First-principles data

At the r2SCAN level, RaBr2 [Fm-3m] shows a crystallographic density Dx of 5.18 g/cm^3, a formation energy ΔEcp relative to the most competing phases of -869 meV per atom and a cohesion energy of 3.87 eV atom⁻¹. Experiment gives RaBr2 (Pnma) a density of 5.78 g/cm³.
According to r2SCAN+rVV10, ordered ZnGa0.5Al0.5 [R-3m] has an RMS Fermi velocity vF,rms of 13.28 10⁵ m/s, a min. plasma freq. over all directions of 9.35 eV, an electron mean free path–resistivity product λρ_0 of 7.6 10⁻¹⁶ Ω m², a resistivity × electron MFP, best axis of 7.3 10⁻¹⁶ Ω m², a ρ0λ along the worst transport axis of 7.8 10⁻¹⁶ Ω m² and a Drude plasma frequency for E ∥ a of 9.35 eV.
At the r2SCAN+D4 level, tetradymite Bi2Te2S shows a calculated VBM–CBM gap of 0.7 eV. As measured, Bi2Te2S (R-3m) has a band gap of 0.22 eV (polycrystal, from the Seebeck coefficient against temperature).
According to r2SCAN+rVV10, Ge2O3Se [C2] has a calculated VBM–CBM gap of 2.8 eV.
At the r2SCAN level, the (11-28) facet of Sc4SiB4S [P-6m2] shows a surface energy γ of 1.6 J/m2.
At the a learned potential, harmonic, on a structure that the potential relaxed and DFT didn't level, LaTe [Fm-3m] (element: La, at: L) shows a lowest zone-center optical phonon frequency (MLIP, imaginary shown as negative) of 159 cm-1, a MLIP highest zone-center phonon frequency without the non-analytical correction of 159 cm-1, a MLIP-predicted frequency of the softest cell-doubling mode (negative for an unstable mode) of 28 cm-1, a frequency of the most unstable phonon mode with a machine-learned interatomic potential (negative, or 0 if all modes are stable) of 0 cm-1, a highest phonon frequency from a machine-learned interatomic potential of 159 cm-1 and a ⟨ωph⟩ (ML potential) of 102 cm-1.
At the Boltzmann equation in PET-MAD, on a structure that the potential relaxed and DFT didn't, with O's mass set to 32 level, NiPdO2 [Pmmm] (temperature: 300, mass of: O, mass: 32.0) shows a wave-like tunneling fraction of κL at 300 K from the Boltzmann transport equation with a machine learning potential and one element's atomic mass altered of 0.12 %, a 4ph share of the total scattering rate of heat-carrying phonons at 300 K (phonon BTE with an ML potential, mass substitution on one element) of 4.6 %, a mean free path Λ50 at which the normalized cumulative κ_lat reaches 0.5 (BTE with an ML potential, one element's mass modified, T = 300 K) of 112.1 nm, a phonon BTE thermal conductivity in the a direction at 300 K from an ML potential with a modified mass for one atomic species of 90.52 W/mK, a BTE-calculated LTC along the b axis at 300 K using a machine-learned force field with one element assigned a different mass of 67.95 W/mK and a c-axis lattice thermal conductivity κl at T = 300 K from Boltzmann transport with a machine-learning force field (MLFF) and a modified mass for one atomic species of 66.62 W/mK.
At the r2SCAN+rVV10 level, ThRhPd2 [Pmma] (NSP calculation) shows a formation energy per atom of -0.9 eV atom⁻¹.